trigonal Nb2TiSiC4 (space group P3m1) by HSE06 -> heat of formation -0.06 eV atom⁻¹
trigonal Ti3TaCd2C2 (space group P3m1) by r²SCAN -> heat of formation -0.61 eV atom⁻¹
PbCd2ZnSe4 (space group P1), P1 order with 54% unlike pairs by LDA (remark: doubtful: it includes the strain energy of another functional's geometry) -> heat of formation -0.46 eV atom⁻¹
hexagonal IrGa (space group P6_3/mmc) by rSCAN -> heat of formation -0.23 eV atom⁻¹ [expt.: IrGa (Pm-3m): formation enthalpy = -86.6 kJ/mol (298 K, direct synthesis calorimetry)]
tetragonal ordered YAs0.5Sb0.5 (space group P4/mmm) by MS-B86bl -> heat of formation -1.37 eV atom⁻¹
rhombohedral strontium hexafluoroplumbate (space group R-3) by PBEsol+D3(BJ) (remark: doubtful: it includes the strain energy of another functional's geometry) -> heat of formation -2.71 eV atom⁻¹
triclinic CaGaAlSe2TeS (space group P1) by PBEsol -> heat of formation -0.99 eV atom⁻¹
cubic Sr2UZnO6 (space group Fm-3m) by HSE06 -> heat of formation -2.84 eV atom⁻¹